First-principles data

[PBEsol, with HSE06's band energies] tetragonal Ag₂WS₄ (I-42m, tetragonal): acoustic phonons' share of the electrons' resistance, to the nearest 5% = 35 %, momentum relaxation time of electrons = 55 fs, electron mobility from full matrix elements, along the best axis = 200 cm²/(V s), size of the Seebeck coefficient with 10¹⁸ electrons per cm³, by that model = 390 μV/K, electrons' density-of-states mass on HSE06's bands = 0.75 mₑ, electron mobility in the basal plane = 200 cm²/(V s)
[vdW-DF3-opt2] NbSe5 (P-1): formation energy = -0.42 eV/atom
[r2SCAN+rVV10] monoclinic Rb₂Sb₄S₇ (P2₁/c, monoclinic): bulk modulus = 22 GPa
[r2SCANh] BaSr3Zr4O12 (P4/mmm): electronic permittivity = 4.08, lowest optical vibration at Γ = -49 cm⁻¹, highest vibration at Γ, with the longitudinal shift = 797 cm⁻¹
[r2SCAN meta-GGA] tetragonal MgPd₈ (I4/mmm, tetragonal): mean ε2 of the transitions between bands from 800 to 2500 nm = 43.5, mean absorption of a small sphere in water from 700 to 1350 nm = 3.5 μm² per μm³, mean absorption of a small sphere in water from 400 to 700 nm = 17.4 μm² per μm³
[r2SCAN+U] FeV2O4 (Fd-3m): volume = 10.9 Å³/atom; vs measured: volume 10.79 Å³/atom (diffraction)
[r2SCAN meta-GGA] tetragonal Ni₆AlSi (P4/mmm, tetragonal): net magnetic moment = 0.16 μB/atom
[r2SCAN+rVV10] hexagonal Ba₁₀Ge₇O₃ (P-6m2, hexagonal): bulk modulus = 41 GPa